Crystal, Symmetry, Functional, Computed lowest direct bandgap [eV], experimental value
CrHg₂O₅, C2/m, r2SCAN+U, 1.74, -
CdTlCl₃, Cmcm, hybrid DFT (HSE06), 4.64, -
BAs, P6₃mc, hybrid DFT (HSE06), 3.24, "BAs (zinc blende, F-43m): smallest direct gap = 4.12 eV (300 K, spectroscopic ellipsometry)"
Bi₃LaO₄I₄, Amm2, hybrid DFT (HSE06), 2.49, -
Tl₃RbO₂F₄, Pmc2₁, hybrid DFT (HSE06), 2.94, -
Ga₂ZnI₄, P2₁, hybrid DFT (HSE06), 2.80, -
Zn₂B₃O₆, I4̄3m, DFT (LDA), 4.00, -
K2ThP2, P-3m1, hybrid DFT (HSE06), 1.93, -
TcKO₄, Pnma, hybrid DFT (HSE06), 4.93, -
LaHSe, P63/mmc, hybrid DFT (HSE06), 2.93, -
InNa₃Cl₆, P2₁/c, hybrid DFT (HSE06), 5.19, -
Ag₂BaS₂, I4₁/amd, hybrid DFT (HSE06), 3.20, -